Computed values

We ran DFT-PBEsol on trigonal LiZrSe2 [P-3m1, #164] and found that its volume per atom is 19.4 A^3/atom.

We ran DFT-PBEsol on InPSSe3 [P1] and found that its volume per atom is 26.4 A^3/atom.

When trigonal PtPbBiO6 [P312, #149] is calculated with SG4, the volume per atom is 14.0 A^3/atom.

We ran PET-MAD-S 1.6 (machine-learned potential) on orthorhombic Sr2YScPt4Zn2 [C222, #21] and found that its volume per atom is 22.0 A^3/atom.

We ran SCAN+rVV10 on rhombohedral NaLaHfSnO6 [R3, #146] and found that its volume per atom is 12.8 A^3/atom.

When MoAlSi [Fdd2] is calculated with DFT-r2SCAN, the volume per atom is 14.2 A^3/atom.

We ran WC on MgHg3Te4 [P-43m] and found that its volume per atom is 34.6 A^3/atom.

We ran DFT-r2SCAN on PdBr4 [I41md] and found that its volume per atom is 27.2 A^3/atom.

When rhombohedral YSc2AlN4 [R-3m, #166] (at 6 GPa) is calculated with DFT-r2SCAN, the volume per atom is 11.1 A^3/atom.

We ran AM05 on monoclinic SrCaAl4O8 [Pm, #6] and found that its volume per atom is 10.8 A^3/atom.

When PbV2O6 [P-31m] is calculated with SOGGA, the volume per atom is 12.4 A^3/atom.

We ran DFT-r2SCAN on tetragonal LaZr3 [P4/mmm, #123] and found that its volume per atom is 26.2 A^3/atom.

When monoclinic Pb4S3Te [C2/m, #12] is calculated with DFT-HSE06, the volume per atom is 28.4 A^3/atom.

When BiPO4 [Cmcm] is calculated with DFT-PBEsol, the volume per atom is 13.3 A^3/atom. In experiments on BiPO4 (P21/m), the volume is 13.44 Å³/atom (diffraction).

When monoclinic TaMo5 [P2/m, #10] ([100] axis strained uniaxially by -2%) is calculated with CHGNet 0.3.0 (machine-learned potential), the volume per atom is 16.2 A^3/atom.

When rhombohedral Mg2Zn3S3Te2 [R3m, #160] ([1-100] axis strained uniaxially by -1%) is calculated with DFT-r2SCAN, the volume per atom is 24.3 A^3/atom.